r2SCAN predicts that vanadium diantimonide (space group I4/mcm, tetragonal) has an atomic volume of 20.6 Å^3/atom. Experiment gives VSb2 (I4/mcm) a volume of 20.18 Å³/atom (293 K, diffraction).
r2SCAN+D4 predicts that LiTe (space group Pmmn, orthorhombic) has an atomic volume of 26.1 Å^3/atom.
r2SCAN gives Mo14Al11B14 (space group Cmmm) a ΔE$_f$ of -0.46 eV atom⁻¹.
r2SCAN gives the Hf$_2$Mo$_3$N$_6$ (10-12) surface (space group P6$_3$/mcm, hexagonal) a surface energy γ of 1.40 J m-2.
r2SCAN predicts that Co$_3$Ni$_2$Ga$_4$Ge$_2$ (space group Immm, orthorhombic) has a ΔE$_f$ of -0.15 eV atom⁻¹.
r2SCAN+rVV10 gives the Ag$_2$CdSiTe$_2$Se$_2$ (100) surface (space group C2, monoclinic) (remark: may be polar) a surface energy γ of 0.80 J m-2.
r2SCAN gives GdHf$_6$TaO$_{16}$ (space group P1, triclinic) an elastic shear modulus of 80 GPa and a modulus of elasticity of 203 GPa.
the single-layer tool (HSE06, on r2SCAN+rVV10's structure) gives CuPSe$_2$ (space group P2$_1$/c, monoclinic) a HSE06 band gap of the free-standing monolayer of 2.11 eV.
r2SCAN predicts that the NbMnSi (11-20) surface (space group P-62m, hexagonal) has a surface energy γ of 2.30 J m-2.
r2SCAN gives the RhSn$_4$ (103) surface (space group I4$_1$/acd, tetragonal) a surface energy γ of 0.72 J m-2.
r2SCAN predicts that the WReB$_4$ (013) surface (space group Pmma, orthorhombic) has a surface energy γ of 3.69 J m-2.
r2SCAN+rVV10 predicts that C$_4$N$_4$S$_3$ (space group Pbcn, orthorhombic) has a magnetization M of 0.00 μ_B/atom.
r2SCAN gives Gd$_2$IrO$_6$ (space group P2$_1$2$_1$2$_1$, orthorhombic) an overpotential for water oxidation to O₂ of 0.21 V, a free energy change from *OH to *O of 1.38 eV, a ΔG(*OH) of 0.69 eV and an absolute deviation of the OH* → O* reaction free energy from 1.6 eV of 0.22 eV.
r2SCAN predicts that La$_2$WO$_6$ (space group I4$_1$/acd, tetragonal) has an elastic shear modulus of 48 GPa and a modulus of elasticity of 124 GPa.
r2SCAN gives a Va$_{Y}$[0] center in Y$_7$Rh$_2$Te$_2$ (space group Imm2, orthorhombic) (Y-rich) a defect formation enthalpy ΔH$_f$ of 1.93 eV.
r2SCAN predicts that Ir8Zn7B2 (space group I4/mmm) has an atomic volume of 13.0 Å^3/atom.
the study of a defect (r2SCAN, against HSE06's band edges, with one trapped carrier's self-interaction removed) gives a B$_{Si}$ center in AgInSiSe$_4$ (space group I-4, tetragonal) a defect formation enthalpy at mid-gap E$_F$ under the growth conditions most favourable to the defect of 0.50 eV.
HSE06 predicts that CaLaScHfO$_6$ (space group P2$_1$, monoclinic) has a theoretical electronic band gap of 6.10 eV.
HSE06 predicts that Ta$_2$NbO$_7$F (space group Cmmm, orthorhombic) has a theoretical electronic band gap of 2.33 eV.
r2SCAN predicts that W$_2$NiRu (space group P4/mmm, tetragonal) has an incompressibility of 305 GPa.
r2SCAN predicts that Co21PdAl17Te2 (space group P3m1) has a calculated density of 6.62 g cm⁻³, an energy above the lowest-energy combination of other phases of 39 meV/atom, a cohesive energy of the solid of 4.56 eV atom⁻¹ and a density of states at the Fermi energy of 0.35 per eV per atom.
r2SCAN predicts that the TlZnB$_5$O$_{10}$ (11-1) surface (space group P2$_1$/c, monoclinic) has a surface energy γ of 0.78 J m-2.
r2SCAN+U predicts that a Va$_{O}$[0] center in LiBeVO$_4$ (space group I-4, tetragonal) (O-rich) has a defect formation enthalpy ΔH$_f$ of 5.73 eV.
r2SCAN predicts that Sc$_2$CuC$_2$ (space group I4/mmm, tetragonal) has a calculated density of 4.44 g cm⁻³, a cohesive energy of the solid of 5.78 eV atom⁻¹ and a density of states at the Fermi energy of 0.377 per eV per atom.